Computed values

Compound, Space group, Case, Functional, Remark, Result, observed
Au2Ag8InSb, C2/m, at 10 GPa, r2SCAN+D3(BJ), -, volume 17 Å³/atom, -
Ga6PAs4Sb, P3m1, -, hybrid DFT (HSE06), -, E_f -0.4 eV/atom, -
ordered Cd0.6Hg0.4Se, R3m, -, Stillinger-Weber (force field), -, lowest q = 0 optical phonon frequency ν_opt (minus sign if imaginary) 31.48 cm-1, -
Ba2LaZrO6, C2/m, at 4 GPa, DFT (r2SCAN), -, volume 16 Å³/atom, -
Ca2YS3, P-3m1, -, SCAN+rVV10, -, density of states within about 0.2 eV of the Fermi energy 0.216 states/eV per atom, -
Li2HgSiSe4, I-42m, -, DFT (PBEsol), -, electron effective mass 0.16 mₑ, -
ordered Ba0.25Sr0.25Ca0.5S, Cmmm, -, DFT (r2SCAN), -, volume 27 Å³/atom, -
TiPtCu2, I4/mmm, -, PET-OMAD-S (machine-learned potential), -, lowest q = 0 optical phonon frequency ν_opt (minus sign if imaginary) 143.7 cm-1, -
ScPt7, Fm-3m, -, MACE-MPA-0 (machine-learned potential), -, lowest q = 0 optical phonon frequency ν_opt (minus sign if imaginary) 74.01 cm-1, -
AsSCl, P6_3mc, -, DFT (LDA), -, E_f -0.5 eV/atom, -
ZrTiAs2O, C2/m, -, DFT (r2SCAN), without LO-TO splitting, maximum zone-center phonon frequency (no LO-TO splitting) 589 cm-1, -
LaCuSnS3, P2_1/m, ε_biax = +1% in the (001) plane, DFT (PBEsol), without LO-TO splitting, maximum zone-center phonon frequency (no LO-TO splitting) 284 cm-1, -
InGaBAlAs4, Pm, -, DFT (PBEsol), -, E_f -0.1 eV/atom, -
ordered PtSi0.5Ge1.5, P3m1, -, DFT (LDA), -, volume 21 Å³/atom, -
ordered GeS0.375Se0.5Te0.125, R3m, -, DFT (r2SCAN), -, calculated bandgap energy 0.3 eV, -
SnPbGe3Si3, Pm, "under biaxial strain of +2% in the (001) plane, other dimensions fixed", DFT (PBEsol), -, lowest q = 0 optical phonon frequency ν_opt (minus sign if imaginary) 40.75 cm-1, -
rock-salt TaC, Fm-3m, +1.6% biaxial strain in the (110) plane, r2SCAN+SOC, -, volume 11 Å³/atom, unstrained TaC (Fm-3m): volume = 11.04 Å³/atom (diffraction)
MnFe2Al3, Cmmm, -, AM05, -, calculated bandgap energy 0.0 eV, -
Ti6PdIn, Pm-3, -, DFT (PBEsol), -, density of states within about 0.2 eV of the Fermi energy 1.273 states/eV per atom; Voigt–Reuss–Hill shear modulus 52.40 GPa; VRH-averaged elastic modulus E 138.8 GPa; C11 223.5 GPa; C12 86.47 GPa; C44 43.75 GPa, -
AuSn2, R-3m, +1.5% shear strain between [11-20] and [0001], PET-OMat-S (machine-learned potential), -, E_strain 0.056 meV atom⁻¹; τ_shear 0.042 GPa, -
Zr2Cd, I4/mmm, -, DFT (LDA), -, E_f -0.2 eV/atom, -
Ag2ZnPbTe4, I-42m, -, DFT (PBEsol), -, lowest q = 0 optical phonon frequency ν_opt (minus sign if imaginary) 32.45 cm-1, -
hexagonal BN, -, +1.2% [11-20]/[0001] shear strain, rVV10, "doubtful: differences from other cells or methods may come from unequal k-meshes, smearings or other settings; without LO-TO splitting", maximum zone-center phonon frequency (no LO-TO splitting) 1325 cm-1, "unstrained BN (hexagonal, AA' stacking, P63/mmc): highest zone-centre phonon = 1366 cm⁻¹ (Raman spectroscopy)"
SrMg2Sb2O8, R-3, -, DFT (PBEsol), -, C13 36.95 GPa; C33 58.55 GPa; C44 27.11 GPa; Voigt-Reuss-Hill Poisson ratio ν_VRH 0.302; v_L (polycrystal) 4.521 km s⁻¹; polycrystalline shear wave velocity 2.406 km s⁻¹, -